First-principles data

## NiRh2Al3 in P4/mmm
DFT-r2SCAN results
density: 7.50 g/cm3
energy above the convex hull of competing phases: 17 meV per atom
cohesion energy: 5.37 eV atom⁻¹
electronic DOS g(EF): 0.43 per eV per atom

## sulvanite Cu3VS4 in P-43m, cubic
DFT-PBE results
calculated energy gap: 1.02 eV
experiment: band gap = 1.3 eV (infrared absorption edge)

## AgMnF3 in Pnma
DFT-r2SCAN results
calculated energy gap: 0.99 eV

## LiCoFeO3 in C2/m, gap: HSE06, wavelength: 589, thickness: 500
r²SCAN+U with independent particles and HSE06's gap, where absorption reaches 1 per μm results
remark: by direct transitions alone, 0.61 eV above the indirect gap
absorption onset (α = 1 μm⁻¹): 3.16 eV

## Ba2AcBiO6 in I4/m
DFT-r2SCAN results
minimum directional electron effective mass: 0.47 mₑ
m*e along the heaviest axis: 0.51 mₑ
electron effective mass for density of states calculations: 0.76 mₑ
energy of the next band above the CBM at the same k-point, relative to the CBM: 3.48 eV
smallest splitting between the lowest and next conduction bands near the conduction band minimum: 3.30 eV
mh* along the lightest direction: 1.04 mₑ

## Tl3Co4F13 in I4/mmm
DFT-r2SCAN results
average volume per atom: 13.4 Å^3/atom

## Li7Ti10Ni11Al11 in Pmm2, orthorhombic
DFT-r2SCAN results
density: 4.78 g/cm3
energy above the convex hull of competing phases: 26 meV per atom
cohesion energy: 4.30 eV atom⁻¹
electronic DOS g(EF): 0.15 per eV per atom

## TiVO3 in R3c, rhombohedral
PBE+U results
maximum local magnetic moment: 2.00 μB
Js: 0.00 T
energy by which FM order is favored over the best competing order: -54 meV per magnetic atom

## LiMn2Ti3O8 in R-3m, rhombohedral
DFT-r2SCAN results
formation energy from the elements: -2.82 eV atom⁻¹

## TlFeF6 in R-3
DFT-r2SCAN results
average volume per atom: 13.9 Å^3/atom

## Sr3Pb2Mn5O15 in P4/mmm
r²SCAN+U results
energy difference ΔE = E(AFM) − E(FM) with both states in the same structure: -45.0 meV per magnetic atom
change in the magnetic energy difference (antiparallel minus parallel) per 1% volume increase: 6.64 meV per magnetic atom
ratio of local moment magnitudes in the ferromagnetic state to those in the antiferromagnetic state: 1.07
magnitude of the shift in the ferromagnetic stabilization energy relative to antiparallel order for a 1% larger cell volume: 6.64 meV per magnetic atom
unsigned relative volume change to equalize the energies of the two spin orders: 5.2 %

## KBaAs in P4/nmm, tetragonal
r²SCAN+rVV10 results
density: 4.04 g/cm3
energy above the convex hull of competing phases: 51 meV per atom
cohesion energy: 3.03 eV atom⁻¹